First-principles data

rev-vdW-DF2 run on Al8Te2Se3S3 (Cm) finished: V/N = 25 Å^3/atom
PBE run on Hf3NbN4 (C2/m) finished: V/N = 12 Å^3/atom
PBE+D3(BJ) run on Ga2CO (Cm) finished: V/N = 13 Å^3/atom
optB88-vdW run on CdSnSb2 (P3m1) finished: V/N = 37 Å^3/atom
EAM (force field) run on Co3Fe2Ni (Pmm2) finished: V/N = 11 Å^3/atom
PBEsol run on TiNbO4 (Pnc2) finished: V/N = 11 Å^3/atom
PBE run on In2GaAlN4 (Pm) finished: V/N = 13 Å^3/atom
PET-OMat-S (machine-learned potential) run on In3AsP2 (P4mm) finished: V/N = 23 Å^3/atom
SevenNet-l3i5 (machine-learned potential) run on GaAl2 (C2/m) finished: V/N = 17 Å^3/atom
revPBE+D3(BJ) run on CsLiBrCl (P4/nmm) finished: V/N = 32 Å^3/atom
r2SCAN run on MgGeP2 (I-42d) finished: V/N = 22 Å^3/atom
PBE run on δ-WN (P-6m2) finished: V/N = 10 Å^3/atom [lab value: volume 10.23 Å³/atom (diffraction)]
PBEsol run on Sn3GeS6Se2 (P1) finished: V/N = 28 Å^3/atom
PBEsol run on Ga3BP4 (P-43m) finished: V/N = 18 Å^3/atom
PBE run on zinc-blende magnesium telluride finished: V/N = 34 Å^3/atom [lab value: MgTe (P63mc): volume 32.42 Å³/atom (diffraction)]
r2SCAN run on Hf3ZrN4 (Pm-3m) finished: V/N = 12 Å^3/atom